DFT results

formula; symmetry; case; functional; remark; average volume per atom [Å³/atom]; experimental value
CdV2O6; C2/m; -; GGA-PBE; -; 14.8; volume = 12.01 Å³/atom (diffraction)
ZrV4Nb3N8; No. 160; at 10 GPa; CHGNet 0.3.0 (machine-learned potential); -; 9.7; -
Cu6In3Al2GaO12; P-31m; -1% biaxial strain in the (0001) plane; PET-OMat-S (machine-learned potential); -; 12.2; -
cubic TiO2; No. 225; -; LDA; -; 8.9; TiO2 (P42/mnm): volume = 10.39 Å³/atom (diffraction)
Tl2BrI; No. 123; -; PET-MAD-S 1.6 (machine-learned potential); -; 35.4; -
rocksalt MgSe; No. 225; -; r²SCAN; -; 20.5; -
Hf4C3N; No. 166; -; PET-OMat-S (machine-learned potential); -; 12.3; -
hcp Tl; -; at 4.5 GPa; GGA-PBE; -; 27.6; Tl (P63/mmc) at ambient pressure: volume = 28.57 Å³/atom (297 K, diffraction)
Sr2ZrHfS6; P-3m1; -; SevenNet-0 (machine-learned potential); -; 25.5; -
Ga3AlAs4; P3m1; -; GFN1-xTB (tight binding); -; 23.4; -
HfZrTiN3; No. 12; +0.5% biaxial strain in the (001) plane; r²SCAN; -; 11.2; -
Cs2CuF6; No. 225; -4.5% biaxial strain in the (001) plane; PW91; -; 19.6; unstrained Cs2CuF6 (Fm-3m): volume = 19.41 Å³/atom (diffraction)
SnSi6C; No. 8; -; vdW-DF-cx; -; 18.8; -
LaAu2Si2; No. 139; -; GGA-PBE; -; 19.8; volume = 19.15 Å³/atom (diffraction)
Ge2SiC; P-4m2; -; GGA-PBE; -; 17.0; -
AgBiO2; No. 99; at 4.5 GPa; PET-OMAD-S (machine-learned potential); -; 14.1; -
Ga3BAs4; No. 215; -; r²SCAN; -; 20.3; -
Pb6Sn2Se3Te5; No. 38; -0.5% biaxial strain in the (001) plane; GFN1-xTB (tight binding); -; 27.1; -
BaSrTi2O6; No. 225; -1% biaxial strain in the (111) plane; CHGNet 0.3.0 (machine-learned potential); -; 12.5; -
MnB2; No. 191; -2.4% biaxial strain in the (11-20) plane; GGA-PBE; not the ground state; 7.3; unstrained MnB2 (P6/mmm): volume = 7.93 Å³/atom (diffraction)
Mg2LaTaO6; No. 12; -; MACE-MPA-0+D3(BJ) (machine-learned potential); -; 13.5; -
ZrTe2; No. 164; -; rev-vdW-DF2; -; 30.9; -
Sr2NCl; No. 166; -2% biaxial strain in the (0001) plane; CHGNet 0.3.0+D3(BJ) (machine-learned potential); -; 22.0; unstrained Sr2NCl (R-3m): volume = 22.81 Å³/atom (diffraction)
CaSrZr2O6; P4/mmm; at 10 GPa; PET-OMAD-S (machine-learned potential); -; 13.1; -